r²SCAN predicts that β-cristobalite SiO₂ (I-42d) has a cell volume per atom of 15 Å³ per atom. In the lab, SiO2 (P3221) shows a volume of 12.56 Å³/atom (diffraction).

GW (G0W0@PBE) gives 2H-SnS2 (P-3m1) (-0.75% uniaxial strain along [1-100]) (remark: doubtful: the step to a band edge, which was taken from another method's bands, may not hold here) a calculated bandgap energy of 1.9 eV. When unstrained SnS2 (berndtite, P-3m1) is measured, the band gap is 2.1 eV.

PBEsol gives InB₃N₄ (P-43m) a formation energy from the elements of -0.4 eV/atom.

PET-OMat-S (machine-learned potential) predicts that zincblende AlP ((001) biaxial strain, ε = +0.5%) has an energy relative to the unstrained structure of 0.392 meV/atom and a mean in-plane stress σ∥ (positive = tensile) of 0.614 GPa.

PBEsol on HSE06 bands with spin–orbit coupling predicts that CuAu-ordered Ga₀.₅Al₀.₅As ([001] axis strained uniaxially by -0.8%) has an isotropic average of the electron mobility at T = 300 K of 1272 cm² V⁻¹ s⁻¹, an electron mobility along the stress direction at 300 K of 1308 cm² V⁻¹ s⁻¹, a mean transverse electron mobility (⊥ to the loading axis, 300 K) of 1254 cm² V⁻¹ s⁻¹, a one-third of the trace of the hole mobility tensor at 300 K of 228.9 cm² V⁻¹ s⁻¹, a hole mobility parallel to the applied stress at 300 K of 255.8 cm² V⁻¹ s⁻¹ and a mean hole mobility transverse to the applied stress at 300 K of 215.4 cm² V⁻¹ s⁻¹.

SCAN predicts that rocksalt LiF has an electron effective mass m* of 0.87 m_0.

PET-OMAD-S+D3(BJ) (machine-learned potential) gives B₂AsSb (P-4m2) ((001) biaxial strain, ε = -2.25%) an energy relative to the unstrained structure of 11.39 meV/atom and a mean in-plane stress σ∥ (positive = tensile) of -5.498 GPa.

PBE predicts that scandium gold germanide (ScAuGe) (P6₃mc) (remark: doubtful) has an electronic density of states near the Fermi level (within about 0.2 eV) of 0.182 states/eV per atom.

PET-OMAD-S (machine-learned potential) gives rock-salt CdTe (Fm-3m) a θD from elastic constants of 185.7 K. In the lab, CdTe (sphalerite, F-43m) shows a Debye temperature of 163 K (0 K).

PBEsol predicts that intermetallic NbCo₂Al (P4/mmm) has a cell volume per atom of 12 Å³ per atom.

PBEsol predicts that AlB2-type ZrB2 (P6/mmm) has a ρ × λ parallel to the c axis of 25.50 10⁻¹⁶ Ω m².

PET-OMAD-S (machine-learned potential) predicts that lithium thallium germanide (LiTlGe) (F-43m) has a K0 of 42 GPa.

GFN1-xTB (tight binding) gives ordered Al₀.₇₅Ga₀.₂₅As (P-43m) a cell volume per atom of 22 Å³ per atom.

PBEsol predicts that GaAl2As3 (I-4m2) has a cell volume per atom of 23 Å³ per atom.

revPBE predicts that ordered PbS₀.₅Se₀.₅ (P3m1) has a cell volume per atom of 30 Å³ per atom.

PET-OMAD-S (machine-learned potential) gives aluminum sulfide (Al₂S₃) (Cc) a cell volume per atom of 21 Å³ per atom.